First-principles data

Compound	Space group	Case	Functional	Remark	Result	measured
CaIn	I4/mmm	(100) surface, 10.9 Å film	PBEsol	-	surface energy per unit area 0.93 J/m²	-
alpha-dicobalt silicide	-	Cu substitutional on Co (site 1 of 2), substitution level 1/16	r2SCAN	-	cell length a 4.872 Å; unit-cell parameter b 3.703 Å; lattice parameter c 6.999 Å; mean dopant–neighbour distance over the 13 closest atoms 2.531 Å; lattice volume change on a per-atom basis 0.827 %	-
WMoO4	P-6m2	neutral O vacancy (next to 3 W), 24-atom cell, from the pure elements	PBE+D3(BJ)	-	energy of formation 4.66 eV	-
Fe₂Mn	#69	-	PBE	-	density of states within about 0.2 eV of the Fermi energy 1.094 states/eV per atom; Fermi velocity averaged over the Fermi surface 3.090 10⁵ m/s; DOS spin polarization near EF 47.87 %; maximum atom-resolved spin moment 2.137 μ_B	-
WNb₃C₄	#221	neutral C-site vacancy (next to 6 Nb), 32-site supercell, all Δμ = 0 relative to the elemental phases	PBEsol	-	energy of formation 0.51 eV	-
Co₄Fe₃MnP₄	#6	-	PBE	-	density of states within about 0.4 eV of the Fermi energy 0.624 states/eV per atom; DOS spin polarization near EF -43.13 %; maximum atom-resolved spin moment 2.462 μ_B	-
Te₆O₁₁Br₂	#63	S substitutional on Br, substitution level 1/4	PBE+D3	-	total spin magnetic moment of the cell 1 μ_B; maximum atom-resolved spin moment 0.771 μ_B	-
SnHfSr₂O₆	#87	-	SevenNet-0+D3(BJ) (machine-learned potential)	-	frequency of the lowest Γ-point optical mode (negative values denote imaginary frequencies) -80.81 1/cm	-
Ga2AlAs3	Imm2	(010) surface, 18.3 Å film	PBE	-	mean distance to the closest neighbouring atom 2.475 Å; distance between the top and bottom atomic planes of the slab 16.70 Å; minimum interatomic distance 2.454 Å	-
MgCd2O3	Cm	-	SevenNet-0 (machine-learned potential)	-	formation energy from the elements -1.55 eV/atom	-
ordered Hf₀.₅Zr₀.₅O₂	#88	N substitutional on O, 12.5% N doping	r2SCAN	-	total spin magnetic moment of the cell 1 μ_B	-
rock-salt hafnium monocarbide	#225	(001) face, 4.6 Å thick layer	PBE	doubtful	E_vac − EF 2.93 eV	HfC (Fm-3m): work function = 3.4 eV
HfTiSi4	F222	neutral Ti vacancy, 36-atom cell	r2SCAN	-	density of states within about 0.4 eV of the Fermi energy 0.347 states/eV per atom	-
AlGaS₃	#12	(100) face, 22.7 Å thick layer	revPBE	-	ionisation energy 6.09 eV	-
Ge₂SiN₄	#74	Sb substitutional on Ge (6-fold site), substitution level 1/8	PBEsol	doubtful	lattice volume change on a per-atom basis 3.777 %	-
TiHfBiLiO₆	#146	-	PBE	-	effective mass of electrons 0.87 m_e	-
BiSbSTe₂	#12	two-dimensional crystal, number of layers: 1	PBE0@PBE	-	computed bandgap energy 1.77 eV	-
HgSr	#221	Ga substitutional on Hg, substitution level 1/16	PBE	-	density of states within about 0.4 eV of the Fermi energy 0.693 states/eV per atom	-
MoTaN₂	#156	neutral interstitial H, 32-site supercell, all Δμ = 0 relative to the elemental phases	RPBE	doubtful: it includes the strain energy of another functional's geometry	energy of formation 2.29 eV	-
manganese phosphorus trisulfide (MnPS₃)	#12	neutral S antisite on the P site, cell size N_atoms = 30	rev-vdW-DF2	-	avg. 1NN radial relaxation around the defect (+ outward, − inward) 0.130 Å; maximum atomic displacement in the host lattice 0.579 Å	-
Sr2HfZrO6	P4/mmm	-	PBEsol	-	elastic stiffness constant C44 78.82 GPa; frequency of the highest optical mode at Γ in the computed cell 834.3 1/cm	-
ordered WTe₁.₅S₀.₅	#8	-	HSE06@PBE	-	computed smallest valence-to-conduction band gap at the same k-point 1.367 eV	-
ordered W₀.₅Mo₀.₅Se₂	#12	two-dimensional crystal, 2-layer-thick film	r²SCAN+rVV10	-	ionisation energy 5.31 eV	-
YCl3	C2/m	sheet, 2 layers	vdW-DF-cx	doubtful	harmonic mean of the directional hole effective masses 2.801 m_e	-
BiSbSe₂Te	#8	P substitutional on Se (site 1 of 4), substitution level 1/12	rev-vdW-DF2	-	computed maximum gap around the Fermi energy 0.289 eV; computed occupied-unoccupied gap 0.000 eV	undoped BiSbSe2Te (tetradymite solid solution, R-3m): band gap = 0.3 eV (77 K, scanning tunneling spectroscopy)
WMo3S8	Pmm2	neutral W-on-Mo antisite (site 2 of 3), 24-atom cell	rev-vdW-DF2	-	computed maximum gap around the Fermi energy 0.845 eV; computed occupied-unoccupied gap 0.845 eV	-
B2NP	R3m	-	LAK	doubtful: it includes the strain energy of another functional's geometry	formation energy from the elements -0.29 eV/atom	-
ordered PdTe₀.₅Se₁.₅	#4	neutral Pd antisite on the Te site, cell size N_atoms = 24	HSE06@PBE	-	computed maximum gap around the Fermi energy 0.632 eV; computed occupied-unoccupied gap 0.632 eV	-
MnNaSb	#129	Ni substitutional on Mn, substitution level 1/8	vdW-DF2	doubtful: the moment doesn't fit the electron count, so bands are partly filled on this k-mesh	total spin magnetic moment of the cell 3.112 μ_B; maximum atom-resolved spin moment 3.788 μ_B	-
carbon (C)	#227	(110) face, slab thickness 8.8 Å, H-passivated	RPBE	-	ionisation energy 3.21 eV	-
CsKTl2O2	P-1	neutral K vacancy, 36-atom cell, from the pure elements	PBEsol	-	energy of formation 2.29 eV	-
ε-gallium(II) selenide	-	two-dimensional crystal, 2-layer-thick film	HSE06@PBE	-	computed smallest valence-to-conduction band gap at the same k-point 2.280 eV	bulk GaSe (P-6m2): smallest direct gap = 2.13 eV (10 K, quoted from Cingolani 1988)